Computed values

Pt$_3$Pd$_3$Ag$_3$In$_2$Ga in Cmm2 by hybrid DFT (HSE06) => average volume per atom 16.4 A^3/atom
HfSnO$_4$ in P$\bar{4}$2$_1$m by BLYP => average volume per atom 13.1 A^3/atom
InAl$_2$P$_2$As in I$\bar{4}$m2 by SG4 => average volume per atom 22.6 A^3/atom
MgCdZn2S4 in P-42m, -2% biaxial strain in the (001) plane by PET-OMAD-S (machine-learned potential) => average volume per atom 21.0 A^3/atom
ZnGePAs in R3m by hybrid DFT (HSE06) => average volume per atom 21.7 A^3/atom
NaH$_2$N in P2$_1$/m by DFT (r2SCAN) => average volume per atom 9.4 A^3/atom; vs measured: NaH2N (Fddd): volume 11.79 Å³/atom (diffraction)
Ti$_2$WIn in P4/mmm by TM => average volume per atom 17.2 A^3/atom
B2Si3GeP2 in C2 by MACE-MPA-0 (machine-learned potential) => average volume per atom 15.4 A^3/atom
InPbS$_3$ in P$\bar{3}$1m by BEEF-vdW => average volume per atom 29.8 A^3/atom
MgCdZn2O4 in R3m by PET-MAD-S 1.6 (machine-learned potential) => average volume per atom 12.8 A^3/atom
Zr$_2$ZnAl$_3$ in P6$_3$/mmc by hybrid DFT (HSE06) => average volume per atom 17.4 A^3/atom
CaZn3Ge in I4mm by PET-OMat-S (machine-learned potential) => average volume per atom 19.1 A^3/atom
CdZrPbO5 in P-1 by DFT (r2SCAN) => average volume per atom 13.9 A^3/atom
tetragonal barium titanate in P4mm, (110) biaxial strain, ε = -1.6% by DFT (PBEsol) => average volume per atom 12.4 A^3/atom; vs measured: unstrained BaTiO3 (P4mm): volume 12.86 Å³/atom (diffraction)
ordered Mg$_{0.5}$Zn$_{0.5}$Te in P$\bar{4}$m2, uniaxial strain ε = +1.2% along [001] by TM => average volume per atom 30.5 A^3/atom
LiTiRhPb in F$\bar{4}$3m by PET-OMAD-S+D3(BJ) (machine-learned potential) => average volume per atom 15.1 A^3/atom